Computed values

compound  symmetry  system  functional  volume [Å³/atom]  lab value
SnSi$_{4}$Ge$_{5}$  Cm, no. 8  +0.8% [001] uniaxial strain  GGA-PBEsol  22.8  -
Ti  Fm-3m  -  LDA  16.0  Ti (P63/mmc): volume = 17.66 Å³/atom (diffraction)
Ti3C2  P63/mmc  at 8 GPa  SevenNet-0 (machine-learned potential)  11.9  -
Al$_{4}$P$_{3}$As  I$\bar{4}$2m, no. 121  (001) in-plane biaxial strain of -1%  GFN1-xTB (tight binding)  21.2  -
Cr$_{2}$O$_{3}$  R$\bar{3}$c, no. 167  (11$\bar{2}$0) in-plane biaxial strain of +0.5%  PET-OMat-S (machine-learned potential)  10.4  unstrained Cr2O3 (R-3c): volume = 9.64 Å³/atom (diffraction)
Rh$_{3}$Te$_{8}$  R$\bar{3}$, no. 148  -1.5% [1$\bar{1}$00] uniaxial strain  GGA-PBEsol  23.6  -
VWGe$_{2}$Si$_{2}$  P4/mmm, no. 123  -  optB86b-vdW  14.1  -
TiPN$_{3}$  Amm2, no. 38  -  r²SCAN  12.7  -
Hf$_{4}$PtZn  C2/m, no. 12  -  GGA-PBEsol  19.0  -
LaS$_{2}$  P4/nmm, no. 129  -  PET-OMat-S (machine-learned potential)  22.6  LaS2 (Pnma): volume = 22.93 Å³/atom (diffraction)
CsTlP$_{2}$S$_{6}$  Imm2, no. 44  (100) in-plane biaxial strain of -1.2%  GGA-PBEsol  26.3  -
AgInAsCl  I2$_{1}$2$_{1}$2$_{1}$, no. 24  -  PET-OMat-S (machine-learned potential)  30.1  -